Computed values

Formula, Space group, System, experiment, Functional, Remark, Result
Ru3PtNi2, P3m1, -, -, HSE, doubtful: it includes the strain energy of another functional's geometry, formation energy 0.0 eV per atom
triclinic Cu1 O7 S2, P1̄, on the lattice of CdS2O7, -, r²SCAN, -, calculated band gap 1.0 eV
Ta3NbRu4, I4/mmm, -, -, DFT-LDA, -, density of states within about 0.2 eV of the Fermi level 0.833 states/eV per atom
tetragonal strontium palladium arsenide (Sr₂Pd₄As₃), I4̄m2, -, -, PET-OMat-S (machine-learned potential), -, elastic constant C44 25.81 GPa; Poisson's ratio (Hill average) 0.353; longitudinal speed of sound in a polycrystal 4.022 km/s; transverse speed of sound in a polycrystal 1.919 km/s; elastic Debye temperature 231.9 K
orthorhombic Au-Pb-Bi compound Au₆PbBi, Pmm2, -, -, GGA-PBEsol, -, density of states within about 0.2 eV of the Fermi level 0.314 states/eV per atom; shear modulus (Hill average) 19.49 GPa; Young's modulus (Hill average) 54.98 GPa; Poisson's ratio (Hill average) 0.410; longitudinal speed of sound in a polycrystal 2.806 km/s; transverse speed of sound in a polycrystal 1.094 km/s
tetragonal gadolinium molybdenum oxide (Gd₂MoO₂), I4/mmm, -, -, MVS, -, net magnetic moment 3.6 μB per atom
hexagonal Ni₂In, P6₃/mmc, -, -, DFT-LDA, doubtful: it includes the strain energy of another functional's geometry, formation energy 0.0 eV per atom
cubic hafnium(IV) nitride, -, +1.5% biaxial strain in the (110) plane, unstrained Hf3N4 (I-43d): volume = 10.75 Å³/atom (diffraction), HSE, -, volume 11 Å³ per atom
rhombohedral As6 In7 N1, R3m, -, -, GAM, doubtful: it includes the strain energy of another functional's geometry, formation energy 0.1 eV per atom
HfZr2In, P4/mmm, -, -, OFR2, -, formation energy -0.3 eV per atom
BeCdSnO4, I-4, -, -, DD-RSH-CAM, -, calculated band gap 4.6 eV
Mo4SiGe, Pmc21, -, -, HSE, -, calculated band gap 0.0 eV